KAlTe2 (C2/c) by SevenNet-l3i5+D3(BJ) (machine-learned potential) → volume 35 Å^3/atom
RbLiGeF6 (P312), +3% biaxial strain in the (11-20) plane by GGA-PBEsol → volume 16 Å^3/atom
Ti2Pt3S3Se7 (P3m1), under 4 GPa pressure by r2SCAN+D3(BJ) → volume 19 Å^3/atom
PbCd6S3Se4 (R3m) by GGA-PBEsol → volume 22 Å^3/atom
Mo15Ru (Pm-3m) by GGA-PBEsol → volume 15 Å^3/atom
TaPtSi (P-62m) by GGA-PBEsol → volume 15 Å^3/atom
NiAuAgIn (I-4m2), under 6 GPa pressure by GGA-PBEsol → volume 15 Å^3/atom
CdTeMoO6 (P-42_1m), uniaxially strained by +2% along [110] by r2SCAN+rVV10 → volume 14 Å^3/atom; vs measured: unstrained CdTeMoO6 (P-421m): volume = 14.07 Å³/atom (293 K, diffraction)
CH3F2NOS (P-1) by r2SCAN+D4 → volume 11 Å^3/atom
RuO4 (C2/c), -1% biaxial strain in the (100) plane by r2SCAN+D3(BJ) → volume 14 Å^3/atom
Hg3SSe2 (P3m1) by GGA-PBEsol → volume 28 Å^3/atom
ordered Ga0.5Al0.5Sb (P3m1) by PET-OMat-S+D3(BJ) (machine-learned potential) → volume 29 Å^3/atom